Simulation summary

## BeZn3S4 (space group P-43m)
DFT-r2SCAN results
relative permittivity εr (electronic contribution, averaged over directions): 5.317
polarization-averaged long-wavelength refractive index: 2.306
ne − no: 0.000

## Mg2CdO3 (space group #164)
N12 results
relative permittivity εr (electronic contribution, averaged over directions): 3.961
polarization-averaged long-wavelength refractive index: 1.990
ne − no: 0.023

## Cs3RbCa4As2Sb2 (space group #107)
DFT-r2SCAN results
relative permittivity εr (electronic contribution, averaged over directions): 5.485
polarization-averaged long-wavelength refractive index: 2.342

## Sr2HfTe4 (space group #55)
r2SCAN+D3(BJ) results
remark: doubtful
relative permittivity εr (electronic contribution, averaged over directions): 7.823
polarization-averaged long-wavelength refractive index: 2.797

## Ba3CdSn2O8 (space group #6)
DFT-PBEsol results
relative permittivity εr (electronic contribution, averaged over directions): 4.490
polarization-averaged long-wavelength refractive index: 2.119

## Ca2AlGaTa2O10 (space group #5)
EV93 results
relative permittivity εr (electronic contribution, averaged over directions): 3.870
polarization-averaged long-wavelength refractive index: 1.967

## AgSc2AsSe2 (space group #119), fixed AgGa2AsSe2 cell
DFT-PBEsol results
remark: doubtful
relative permittivity εr (electronic contribution, averaged over directions): 8.704
polarization-averaged long-wavelength refractive index: 2.950

## CsRbNa2Ti2O6 (space group #38)
DFT-PBEsol results
relative permittivity εr (electronic contribution, averaged over directions): 3.554
polarization-averaged long-wavelength refractive index: 1.885

## Zr3Pt3GeSi2 (space group #44)
DFT-PBEsol results
relative permittivity εr (electronic contribution, averaged over directions): 16.52
polarization-averaged long-wavelength refractive index: 4.064

## ZrSnO4 (space group #88)
DFT-r2SCAN results
relative permittivity εr (electronic contribution, averaged over directions): 4.792
polarization-averaged long-wavelength refractive index: 2.189
ne − no: -0.087

## Cd2Zn2SSe3 (space group P3m1)
DFT (LDA) results
remark: doubtful
relative permittivity εr (electronic contribution, averaged over directions): 7.356
polarization-averaged long-wavelength refractive index: 2.712

## YNbO4 (space group C2/m)
DFT-PBEsol results
relative permittivity εr (electronic contribution, averaged over directions): 4.322
polarization-averaged long-wavelength refractive index: 2.079

## NaLi2AgSr2S4 (space group Cm)
DFT-r2SCAN results
relative permittivity εr (electronic contribution, averaged over directions): 4.387
polarization-averaged long-wavelength refractive index: 2.095

## RbSnInBr4Cl2 (space group C2), -2.4% biaxial strain in the (001) plane
DFT-PBEsol results
relative permittivity εr (electronic contribution, averaged over directions): 3.412
polarization-averaged long-wavelength refractive index: 1.847

## Rb2NaInI4 (space group #10), -1.5% (100) biaxial strain
r2SCAN+D3(BJ)-ATM results
relative permittivity εr (electronic contribution, averaged over directions): 3.431
polarization-averaged long-wavelength refractive index: 1.852

## Cs2Y2MgZnSe6 (space group Amm2)
DFT-r2SCAN results
relative permittivity εr (electronic contribution, averaged over directions): 4.694
polarization-averaged long-wavelength refractive index: 2.167

## B4AsP3 (space group #8)
DFT-r2SCAN results
relative permittivity εr (electronic contribution, averaged over directions): 8.817
polarization-averaged long-wavelength refractive index: 2.969

## K2CaIBr3 (space group #8)
DFT-r2SCAN results
relative permittivity εr (electronic contribution, averaged over directions): 2.887
polarization-averaged long-wavelength refractive index: 1.699

## Ga2SiTe (space group I-42d), -2% uniaxial strain along [001]
DFT-r2SCAN results
remark: doubtful
relative permittivity εr (electronic contribution, averaged over directions): 12.27
polarization-averaged long-wavelength refractive index: 3.503

## Cs3TaSeTe3 (space group #160)
N12 results
relative permittivity εr (electronic contribution, averaged over directions): 4.213
polarization-averaged long-wavelength refractive index: 2.053

## Ba4SiGeS4Se4 (space group #6)
DFT-r2SCAN results
relative permittivity εr (electronic contribution, averaged over directions): 4.815
polarization-averaged long-wavelength refractive index: 2.194

## Mg2Cd3Se5 (space group #119), +1% (001) biaxial strain
DFT-PBEsol results
remark: doubtful
relative permittivity εr (electronic contribution, averaged over directions): 6.305
polarization-averaged long-wavelength refractive index: 2.511

## cubic perovskite cesium tantalate
DFT (LDA) results
relative permittivity εr (electronic contribution, averaged over directions): 6.372
polarization-averaged long-wavelength refractive index: 2.524
ne − no: 0.000

## Mg3O2Se (space group #71)
PBEsol+D3(BJ) results
remark: doubtful
relative permittivity εr (electronic contribution, averaged over directions): 4.629
polarization-averaged long-wavelength refractive index: 2.151

## Zn2Sb2O7 (space group #12)
PBEsol+D3(BJ) results
relative permittivity εr (electronic contribution, averaged over directions): 3.947
polarization-averaged long-wavelength refractive index: 1.987

## MgCd2HgTe4 (space group #121)
DFT-PBEsol results
remark: doubtful
relative permittivity εr (electronic contribution, averaged over directions): 8.991
directionally averaged lattice thermal conductivity κL at room temperature: 1.902 W m-1 K-1
lattice contribution to the thermal conductivity normal to the c axis at room temperature: 1.962 W m-1 K-1
lattice thermal conductivity κL along c at room temperature: 1.782 W m-1 K-1
mean phonon thermal conductivity κph at room temperature, excluding phonon-isotope scattering: 1.912 W m-1 K-1
polarization-averaged long-wavelength refractive index: 2.998

## Al2AsSb (space group #31)
AK13 results
relative permittivity εr (electronic contribution, averaged over directions): 8.360
polarization-averaged long-wavelength refractive index: 2.891

## CsAgC2 (space group #12)
DFT-PBEsol results
remark: doubtful: it relaxed to a cell whose proportions differ from the given one's by over 8%
relative permittivity εr (electronic contribution, averaged over directions): 3.333
polarization-averaged long-wavelength refractive index: 1.826

## Rb2HfBr4I2 (space group #12)
N12 results
relative permittivity εr (electronic contribution, averaged over directions): 3.455
polarization-averaged long-wavelength refractive index: 1.859

## MgAl2SnAs4 (space group #121)
DFT-PBEsol results
remark: doubtful
relative permittivity εr (electronic contribution, averaged over directions): 10.77
polarization-averaged long-wavelength refractive index: 3.281

## K4Na2Li2Te3Se (space group #42)
r2SCAN+D4 results
relative permittivity εr (electronic contribution, averaged over directions): 3.885
polarization-averaged long-wavelength refractive index: 1.971

## CaO (space group F-43m)
DFT-r2SCAN results
relative permittivity εr (electronic contribution, averaged over directions): 3.087
polarization-averaged long-wavelength refractive index: 1.757
ne − no: 0.000
measured: CaO (Fm-3m): electronic permittivity = 3.27; CaO (cubic, Fm-3m): refractive index = 1.837 (293 K)